Calculated properties

DFT-PBEsol gives WZrRuN3 (No. 174) (in the TaZrRuN3 lattice) a density of states within about 0.2 eV of the Fermi energy of 0.730 states/eV per atom. r2SCAN+D3(BJ) gives β-copper monoiodide (No. 164) a calculated band gap of 2.1 eV. Measurements on CuI (F-43m) find a band gap of 2.95 eV. DFT-PBE predicts that ordered Cd0.5Zn0.5S0.5Se0.5 (No. 25) (-1% biaxial strain parallel to (010)) (remark: doubtful) has an average electronic part of the relative permittivity of 6.906 and a directionally averaged long-wavelength refractive index of 2.628. DFT-r2SCAN gives ordered Hf0.25Ti0.75 (No. 44) (-1.2% uniaxial deformation along [100]) a density of states within about 0.2 eV of the Fermi energy of 0.874 states/eV per atom and a mean Fermi velocity ⟨vF⟩ of 3.109 10⁵ m/s. DFT-r2SCAN gives Bi2Cr4O9 (No. 55) a calculated k-mesh bandgap (can be wider than the actual bandgap, values under 0.1 eV given as 0) of 0.14 eV. PET-MAD-S 1.6 (machine-learned potential) predicts that FeCo2NiAl8 (No. 123) (under 4 GPa pressure) has an atomic volume of 14 Å³/atom. DFT-PBEsol gives ZrS2 (Pca21) (-0.75% uniaxial strain along [100]) an atomic volume of 19 Å³/atom. DFT-r2SCAN predicts that Ca2Si (P63/mmc) has a density of states within about 0.2 eV of the Fermi energy of 0.066 states/eV per atom. DFT (LDA) predicts that ordered Mg0.2Zn0.8O (No. 119) (-1.5% biaxial strain parallel to (100)) has a calculated band gap of 0.9 eV. Measurements on Mg0.2Zn0.8O (alloy, wurtzite, P63mc) find an optical gap of 3.75 eV (film, 300 K, nominal composition, Mg fraction 0.1725 by EDX, Tauc plot of absorption). DFT-r2SCAN gives Ru2Cr4O11 (No. 12) a magnetic moment per atom of 0.6 Bohr magnetons per atom. DFT-PBEsol gives PdNi2 (No. 164) (-1% uniaxial deformation along [0001]) (remark: doubtful: the run may have ended in a false, metastable or unconverged electronic or spin state) a density of states within about 0.2 eV of the Fermi energy of 1.115 states/eV per atom, a mean Fermi velocity ⟨vF⟩ of 2.863 10⁵ m/s, a maximum site-projected spin moment of 0.001 μB, a total energy per atom referenced to zero strain of 1.348 meV/atom and a uniaxial stress σ (positive in tension) of 26.28 GPa. DFT-PBEsol gives rock-salt VC (Fm-3m) an atomic volume of 9 Å³/atom. Experimentally, it has a volume of 9.14 Å³/atom (diffraction). DFT-PBE gives Ta2O5 (ditantalum pentoxide) (No. 59) (-1.5% uniaxial deformation along [010]) a first-shell Ta bond distance (max.) of 2.192 angstrom and a mean strain normal to the load axis of 0.514 %. DFT-PBE predicts that VTiCoSi2 (No. 119) has a formation energy from the elements of -0.1 eV atom⁻¹. RPBE predicts that AgReO4 (I41/a) (remark: doubtful) has a hole effective mass mh* harmonically averaged over directions of 3.415 m_e. DFT-r2SCAN gives ZrSe2 (Pca21) (at 7.5 GPa) an atomic volume of 22 Å³/atom.